Simulation summary

| Compound | Space group | Case | Functional | Remark | Result | experiment |
|---|---|---|---|---|---|---|
| TiMoSe3Te | P3m1 | - | PBE+D3(BJ) | - | density of states within about 0.2 eV of the Fermi energy 0.311 states/eV per atom | - |
| TiWO4 | Cmmm | +1% [001] uniaxial strain | LAK | - | density of states within about 0.2 eV of the Fermi energy 0.599 states/eV per atom | - |
| WSbBi | Pmn21 | - | r2SCAN meta-GGA | - | density of states within about 0.2 eV of the Fermi energy 0.489 states/eV per atom | - |
| AlZr | P4/mmm | - | DFT-LDA | - | density of states within about 0.2 eV of the Fermi energy 0.747 states/eV per atom; average vF 4.950 10⁵ m/s | - |
| NiPdGe | P4/nmm | - | DFT (PBEsol) | - | density of states within about 0.2 eV of the Fermi energy 0.163 states/eV per atom; direction-averaged ωp 3.348 eV; in-plane Drude plasma frequency 3.409 eV; unscreened plasma frequency along c 3.225 eV; ρ × λ (directional average) 27.56 10⁻¹⁶ Ω m²; ρλ perpendicular to the c-axis 25.81 10⁻¹⁶ Ω m² | - |
| Hf4Si3Ge | P2/m | - | PW91 | - | density of states within about 0.2 eV of the Fermi energy 0.445 states/eV per atom | - |
| L12 Cu3Pt | - | - | DFT (PBEsol) | - | density of states within about 0.2 eV of the Fermi energy 0.446 states/eV per atom; average vF 5.910 10⁵ m/s; arithmetic mean of the Voigt and Reuss shear moduli 64.16 GPa; Young's modulus E in the Hill approximation 173.9 GPa; elastic stiffness coefficient c11 245.3 GPa; elastic stiffness coefficient c12 177.1 GPa | - |
| GaInNSb | R3m | (0001)-plane biaxial strain: -1% | DFT (PBEsol) | - | density of states within about 0.2 eV of the Fermi energy 0.240 states/eV per atom; average in-plane normal stress (+ tensile, − compressive) -1.419 GPa | - |
| delta-niobium mononitride | - | - | DFT (PBE) | - | density of states within about 0.2 eV of the Fermi energy 0.497 states/eV per atom; average vF 8.303 10⁵ m/s; arithmetic mean of the Voigt and Reuss shear moduli 134.7 GPa; Young's modulus E in the Hill approximation 353.0 GPa; elastic stiffness coefficient c11 657.2 GPa; elastic stiffness coefficient c12 135.4 GPa | shear modulus = 165 GPa (Voigt average of elastic constants measured by neutron scattering), Young's modulus = 360 GPa (cubic, 298 K), C11 = 608 GPa (295 K, neutron scattering), C12 = 134 GPa (295 K, neutron scattering) |
| InAuK2I6 | P4/mmm | 4 GPa | PBE+D3(BJ) | doubtful | density of states within about 0.2 eV of the Fermi energy 0.102 states/eV per atom | - |
| Ge3Si2C3 | P3m1 | - | r2SCAN meta-GGA | - | density of states within about 0.2 eV of the Fermi energy 0.184 states/eV per atom | - |
| Nb3Ta2C2N3 | Amm2 | - | DFT (PBEsol) | - | density of states within about 0.2 eV of the Fermi energy 0.494 states/eV per atom | - |
| HfReS3Se | P3m1 | - | rev-vdW-DF2 | - | density of states within about 0.2 eV of the Fermi energy 0.457 states/eV per atom | - |
| NbAl | P-6m2 | - | DFT (PBE) | - | density of states within about 0.2 eV of the Fermi energy 0.685 states/eV per atom; average vF 4.784 10⁵ m/s | - |
| Ga4N3As | P3m1 | +3% [1-100] uniaxial strain | r2SCAN+D4 | - | density of states within about 0.2 eV of the Fermi energy 0.083 states/eV per atom | - |
| TaVCSn | Pmm2 | - | DFT (PBE) | - | density of states within about 0.2 eV of the Fermi energy 0.570 states/eV per atom | - |